Crystal & Space group & System & experimental value & Functional & Remark & Result \\
\hline
Ba$_2$CaO$_3$ & C2/c, No. 15 & strained +1.2% in shear between [001] and [010] & - & PBEsol & - & strain energy 0.212 meV per atom; stress in shear 0.283 GPa \\
NaPt$_2$S$_3$ & R$\bar{3}$m, No. 166 & - & - & r2SCAN & - & hole eff. mass (directional harmonic avg.) 1.196 m_e \\
Na2TiCrS4 & P2/m & - & - & PBEsol & doubtful & bulk elastic modulus 62 GPa \\
SnGe$_4$C & I$\bar{4}$m2, No. 119 & P = 1 GPa & - & r2SCAN & without LO-TO splitting & highest phonon wavenumber at q = 0 (without LO–TO splitting) 500 cm^-1 \\
PtZn$_3$ & Pmm2, No. 25 & - & - & PET-OMAD-S (machine-learned potential) & - & bulk elastic modulus 144 GPa \\
TiNb$_2$AlC$_3$ & R3m, No. 160 & - & - & PBEsol & - & calculated E$_g$ 0.0 eV \\
CaIn$_2$O$_4$ & Fd$\bar{3}$m, No. 227 & - & CaIn2O4 (orthorhombic, Pnma): band gap 3.88 eV (powder, diffuse reflectance) & DD-RSH-CAM & - & calculated E$_g$ 5.0 eV \\
W3Cr & Cmmm & - & - & SevenNet-l3i5 (machine-learned potential) & - & bulk elastic modulus 329 GPa \\
Pt$_2$AuCu & P4/mmm, No. 123 & - & - & MACE-MPA-0 (machine-learned potential) & without LO-TO splitting & highest phonon wavenumber at q = 0 (without LO–TO splitting) 199 cm^-1 \\
Ta2Mo2CN & Imm2 & - & - & r2SCAN & - & formation energy from the elements -0.5 eV atom⁻¹ \\
YSc$_3$O$_8$ & Cm, No. 8 & (010) biaxial strain, ε = +0.8% & - & HSE06 & - & calculated E$_g$ 5.3 eV \\
Al$_4$NP$_3$ & R3m, No. 160 & - & - & GFN1-xTB (tight binding) & without LO-TO splitting & highest phonon wavenumber at q = 0 (without LO–TO splitting) 513 cm^-1 \\